Computed values

crystal, space group, system, expt., functional, result
Co2Fe3Lu, P6/mmm, -, -, PBE, largest site-resolved magnetic moment 2.48 μ_B; μ_0M_s 1.38 T; abs((N_↑ − N_↓)/(N_↑ + N_↓)) at E_F 64 %; ferromagnetic stabilization energy relative to the lowest competing magnetic order 69.9 meV per magnetic atom
Rb2CoCl4F2, I4/mmm, -, -, r2SCAN+rVV10, volume 23.3 Å³/atom
Bi2ZnSr, I4/mmm, spin polarisation off, -, r2SCAN, calculated band gap 0.00 eV
FeKF4, Cmc21, -, -, HSE06, calculated band gap 5.16 eV
NiDy2O4, Cmce, -, -, r2SCAN+U, ΔE_f -3.08 eV atom⁻¹
H3OAlF4, C2/m, -, -, r2SCAN+rVV10, density 2.41 g/cm3; formation energy ΔE_cp relative to the most competing phases 13 meV atom⁻¹; cohesive energy per atom 4.39 eV atom⁻¹
Mn2Ba3O8, R-3m, -, -, r2SCAN, calculated band gap 1.86 eV
Co2FeH2, P63/mmc, -, -, PBE, net spin moment 0.99 μB per atom
Mo3V2SiB2, C2, -, -, r2SCAN, net spin moment 0.00 μB per atom
OsTiCaNaO6, P21, -, -, r2SCAN+U, volume 11.1 Å³/atom
TaZrB5, C2/m, -, -, r2SCAN, net spin moment 0.00 μB per atom
Cd2FeSbO6, R3, -, -, r2SCAN+U, volume 12.4 Å³/atom
Mg2K3PCl4, R-3m, -, -, derived from G0W0 with the Wannier-Mott model (from r2SCAN), "calculated abs(E_g,opt − 4.4 eV) 0.45 eV"
VCsH3, P63/mmc, -, -, r2SCAN+rVV10, largest site-resolved magnetic moment 1.68 μ_B; μ_0M_s 0.00 T; ferromagnetic stabilization energy relative to the lowest competing magnetic order -304 meV per magnetic atom
SrHgO2, R-3m, -, -, r2SCAN, shear modulus 14 GPa; Young's modulus E 39 GPa
SnCsI3, Pnma, -, "volume = 43.59 Å³/atom (300 K, diffraction)", r2SCAN, volume 47.3 Å³/atom
Fe2MnZnO6, R3, -, -, PBE, volume 10.0 Å³/atom
Pt2MgSc2, P4/mbm, -, -, the RPA on formation and cohesion (on PBEsol's orbitals), energy of formation from the elements within the RPA -1.02 eV atom⁻¹
P2O2Cl8, P-1, -, -, r2SCAN+D4, net spin moment 0.00 μB per atom
AsS3, P6, -, -, HSE06, calculated band gap 1.42 eV
Tb2RuAl3, R-3m, -, -, PBE, volume 19.4 Å³/atom
Ga2CaAs2, R-3m, -, "Ga2CaAs2 (trigonal): density = 4.793 g/cm³ (200 K, calculated from X-ray cell)", r2SCAN+rVV10, density 4.83 g/cm3; formation energy ΔE_cp relative to the most competing phases -22 meV atom⁻¹; cohesive energy per atom 3.65 eV atom⁻¹
La8C11N22I2, Imm2, -, -, r2SCAN+rVV10, density 4.45 g/cm3; formation energy ΔE_cp relative to the most competing phases 5 meV atom⁻¹; cohesive energy per atom 6.28 eV atom⁻¹
MoVO5, P4/n, -, -, r2SCAN+rVV10, net spin moment 0.00 μB per atom